Compound	Space group	Case	Functional	Remark	Result	experimental value
VSi	P213	-	DFT-HSE06	-	lowest zone-center optical phonon frequency (negative if imaginary) 163.8 cm⁻¹	-
Pt<sub>2</sub>CuAl	#225	-	RPA@r²SCAN	-	formation energy from the elements -0.69 eV/atom	-
LaRuCo<sub>2</sub>	#12	-	DFT-HSE06	-	calculated bandgap 0.00 eV	-
CaPdLiZn	#160	-	DFT-r2SCAN	-	DOS within ~0.2 eV of E<sub>F</sub> 0.435 states/eV per atom; average v<sub>F</sub> 6.700 10⁵ m/s; directionally averaged bare plasma frequency 5.563 eV; bare in-plane plasma frequency ω<sub>p</sub>,ab 5.953 eV; Drude plasma frequency for light polarized along c 4.685 eV; mean ρ<sub>0</sub> × λ over crystal directions 12.29 10⁻¹⁶ Ω m²	-
Y2ZnGeN4	I-4	-	DFT-HSE06	-	formation energy from the elements -0.80 eV/atom	-
Ni7Ge	Fm-3m	+2.4% biaxial strain in the (001) plane	DFT-r2SCAN	-	net spin moment 0.47 μB per atom	-
Sc<sub>3</sub>GaO	#47	-	HISS	-	calculated bandgap 0.00 eV	-
InBiSe<sub>4</sub>	#13	-	DFT-HSE06	doubtful	calculated bandgap 0.47 eV	-
Ge2TeSe	Pm	-	DFT-PBEsol	-	bulk modulus 43 GPa	Ge2TeSe (alloy, R3m): bulk modulus = 43 GPa (synchrotron powder XRD in a diamond anvil cell)
ZnV<sub>2</sub>O<sub>6</sub>	#38	(001)-plane biaxial strain: +2%, cell clamped out of plane	EV93	-	calculated bandgap 1.81 eV	unstrained ZnV2O6 (C2/m): band gap = 2.09 eV (powder, diffuse reflectance)
beta-cristobalite AlPO<sub>4</sub>	#216	-	HSE06+BSE	-	binding energy E<sub>b</sub> of the lowest-energy direct exciton 1.558 eV; BSE refractive index at 589 nm 1.501	AlPO4 (berlinite, P3121): refractive index = 1.524 (at 589 nm)
In<sub>4</sub>NPAs<sub>2</sub>	#156	+3% (10-10) biaxial strain	SevenNet-0 (machine-learned potential)	without LO-TO splitting	highest Γ-point phonon frequency 442 cm⁻¹	-